Simulation summary

PET-OMat-S (machine-learned potential) run on Fe₄Ni (space group C2/m), (100)-plane biaxial strain: +1.5% finished: strain-induced change in total energy = 3.271 meV/atom, direction-averaged in-plane stress σ_ip (positive for tension) = 2.973 GPa
PET-OMat-S (machine-learned potential) run on Mg₂OS (space group P6̄m2), external pressure of 10 GPa finished: atomic volume = 13 Å³/atom
PW91 run on rock salt ZnO (space group Fm3̄m), ε_[110] = +2%, uniaxial finished: strain-induced change in total energy = 1.764 meV/atom, tension-positive uniaxial stress = 3.265 GPa
SCAN run on S (space group P3₁21) finished: orientationally averaged effective hole mass (harmonic average) = 0.802 m₀
WC run on V₂Ir₃Cu₃ (space group P4̄m2), external pressure of 5 GPa finished: DOS within ~0.2 eV of E_F = 0.926 states/eV per atom, spin polarization ratio near the Fermi energy = 28.74 %, largest on-site spin moment = 0.698 Bohr magnetons
GGA-PBE run on rock salt InSe (space group Fm3̄m) finished: DOS within ~0.2 eV of E_F = 0.493 states/eV per atom, Fermi velocity averaged over the Fermi surface = 8.512 10⁵ m/s
PET-OMat-S (machine-learned potential) run on Ti₂CoCu (space group P4/mmm) finished: atomic volume = 14 Å³/atom
GGA-PBEsol run on TaGe (space group P63/mmc) finished: DOS within ~0.2 eV of E_F = 0.860 states/eV per atom
GGA-PBE run on Lu₂ZnS₄ (space group Fd3̄m) finished: Hill-averaged Poisson ratio = 0.301, aggregate compressional wave velocity V_P = 4.462 km s⁻¹, v_t (polycrystal) = 2.379 km s⁻¹, elastic-constant Debye temperature T_D = 279.3 K
r2SCAN+D3(BJ) run on In4Ga4SSe7 (space group Pm), +1.2% uniaxial strain along [010] finished: electron band mass = 0.15 m₀
GGA-PBE run on SrTi₂HfO₆ (space group P4/mmm) finished: DOS within ~0.2 eV of E_F = 0.479 states/eV per atom
GGA-PBEsol run on Mg₃Al₂N₄ (space group C2/c) finished: frequency of the lowest Γ-point optical mode (negative values denote imaginary frequencies) = 151.9 cm⁻¹, average high-frequency dielectric constant = 4.888, zero-frequency electronic refractive index (directional average) = 2.211
GGA-PBE run on ordered Hf₀.₅Ti₀.₅NiSn (space group Pmn2₁), (100)-plane biaxial strain: +4.5% (remark: doubtful: the gap is so narrow that the bands may be crossed or inverted) finished: computed band-gap energy = 0.1 eV
SevenNet-0 (machine-learned potential) run on MnFePdNi (space group P4mm) (remark: without LO-TO splitting) finished: top zone-centre optical mode = 303 cm⁻¹
GGA-PBE run on Pb2BiSbS6 (space group C2/m) (remark: doubtful) finished: DOS within ~0.2 eV of E_F = 0.188 states/eV per atom
GGA-PBEsol run on SnSi7 (space group Cm) finished: crystallographic density D_x = 3.039 g cm⁻³, mean nearest-neighbor separation = 2.376 angstrom, lattice parameter a = 14.61 angstrom, unit-cell edge length b = 3.917 angstrom, unit-cell edge length c = 6.787 angstrom, β (conventional cell) = 117.5 deg
LDA run on TaHf₅ (space group P6̄2m) (remark: doubtful: it includes the strain energy of another functional's geometry) finished: formation energy = 0.1 eV atom⁻¹
HSE06@PBE run on Ag₂PbGeTe₄ (space group Ama2) finished: computed band-gap energy = 1.0 eV
GGA-PBE run on Si2P2O (space group Cmc21) finished: orientationally averaged effective hole mass (harmonic average) = 0.715 m₀
GGA-PBEsol run on Tl₄O₃, 2D slab, isotropic in-plane strain of +1% finished: strain-induced change in total energy = 0.164 meV/atom, average in-plane stress (tensile positive) = 0.639 N/m
GGA-PBEsol run on ordered In₀.₂Al₀.₈Sb (space group R3m), external pressure of 2 GPa finished: atomic volume = 29 Å³/atom
GGA-PBEsol run on ordered Sc₀.₆In₀.₂Ga₀.₂N (space group I4mm) finished: atomic volume = 11 Å³/atom
LAK run on KLi₆Sc (space group R3̄m) finished: computed band-gap energy = 0.0 eV
PBE+D3(BJ) run on beta-Sb₂Te₃, external pressure of 2 GPa finished: lattice parameter a = 14.91 angstrom, unit-cell edge length b = 4.186 angstrom, unit-cell edge length c = 9.335 angstrom, crystallographic density D_x = 7.157 g cm⁻³, mean nearest-neighbor separation = 2.884 angstrom, shortest bond length from Sb to its first coordination sphere = 2.875 angstrom; vs experiment: Sb2Te3 (tetradymite, R-3m) at ambient pressure: density = 6.44 g/cm³
PBE+SOC run on PbSiO₃ (space group Pm3̄m) finished: orientationally averaged effective hole mass (harmonic average) = 0.481 m₀
HSEsol run on CdIn4As4O (space group R3m) finished: computed band-gap energy = 0.0 eV
GGA-PBE run on SbScSe2Te, sheet finished: frequency of the lowest Γ-point optical mode (negative values denote imaginary frequencies) = 48.59 cm⁻¹
BLYP run on ZnIn (space group Pmma) (remark: doubtful: it relaxed to a cell whose proportions differ from the given one's by over 8%; without LO-TO splitting) finished: top zone-centre optical mode = 132 cm⁻¹
GGA-PBEsol run on BaSb₂O₆ (space group P3̄1m) (remark: without LO-TO splitting) finished: top zone-centre optical mode = 643 cm⁻¹
GGA-PBE run on GeS (space group P6₃/mmc) finished: atomic volume = 21 Å³/atom; vs experiment: GeS (Pnma): volume = 20.48 Å³/atom (diffraction)
PET-OMAD-S (machine-learned potential) run on ordered GeS₀.₂Te₀.₈ (space group I4/mmm) finished: polycrystalline shear modulus in the Voigt-Reuss-Hill approximation = 22.58 GPa, Hill Young's modulus E_H = 59.27 GPa, C11 = 93.72 GPa, C12 = 58.26 GPa, C13 = 6.95 GPa, C33 = 142.6 GPa
PBE+D3(BJ) run on ordered W₀.₂₅Mo₀.₇₅S₀.₇₅Se₁.₂₅ (space group P3m1) finished: computed smallest valence-to-conduction band gap at the same k-point = 1.259 eV